Computed values

1. nickel copper silicide NiCuSi2 (space group P42/nmc): r²SCAN volume 12.6 Å³ per atom
2. Ti2SiO6 (space group P-1): r²SCAN volume 11.4 Å³ per atom
3. yttrium manganese telluride Y2Mn2Te5 (space group C2/m): r²SCAN+rVV10 volume 33.0 Å³ per atom
4. magnesium chromium silicide MgCrSi (space group P4/nmm): r²SCAN volume 16.6 Å³ per atom
5. zinc manganese oxide Zn2Mn3O8 (space group P4332): r²SCAN+U volume 10.5 Å³ per atom
6. Sc2Ti2O7 (space group Amm2): r²SCAN volume 12.2 Å³ per atom
7. BiGaO2 (space group P-1): r²SCAN+rVV10 volume 16.7 Å³ per atom
8. zirconium tin sulfide ZrSnS4 (space group P3m1): r²SCAN+rVV10 volume 23.1 Å³ per atom
9. Pd10In7 (space group P-31m): r²SCAN volume 17.6 Å³ per atom
10. ScAlNb2Te6 (space group P-3m1): r²SCAN+rVV10 volume 28.2 Å³ per atom
11. Zn3TeO6 (space group R3): r²SCAN volume 10.7 Å³ per atom [measured: Zn3TeO6 (C2/c): volume = 11.32 Å³/atom (293 K, diffraction)]
12. magnesium zinc sulfide MgZnS2 (space group Pna21): r²SCANh volume 21.1 Å³ per atom